DFT results

Compound & Symmetry & Theory & Atomic volume [Å³ per atom] & observed \\
\hline
AcZnGeI & R$\bar{3}$m & r2SCAN+rVV10 & 31 & - \\
Ca$_4$PtIn & C2/c & r2SCAN & 30 & - \\
Sc$_2$Pt$_4$AlSi$_3$ & P$\bar{4}$m2 & r2SCAN & 16 & - \\
scheelite-type LuPO$_4$ & - & r2SCAN & 10 & LuPO4 (I41/amd): volume = 11.45 Å³/atom (diffraction) \\
AgAuBr3 & P-1 & r2SCAN+rVV10 & 27 & - \\
CaZrB$_4$ & P6/mmm & r2SCAN & 11 & - \\
C3H9IN6O & P-1 & r2SCAN+rVV10 & 10 & volume = 11.02 Å³/atom (293 K, diffraction) \\
C3H4AgN3 & Pna21 & r2SCAN+rVV10 & 10 & volume = 10.56 Å³/atom (293 K, diffraction) \\